Calculated properties

1. Cm3NiPd2 [Cmcm, No. 63]: r2SCAN meta-GGA V/N 22 A^3/atom
2. Cs2AuBi [Cmcm, No. 63]: r2SCAN+rVV10 V/N 42 A^3/atom
3. TmMgAg4 [F-43m, No. 216]: r2SCAN meta-GGA V/N 20 A^3/atom
4. PbSiO3 [P2_1/c, No. 14]: DFT (PBE) V/N 17 A^3/atom; vs lab value: PbSiO3 (P2/c): volume = 14.93 Å³/atom (diffraction)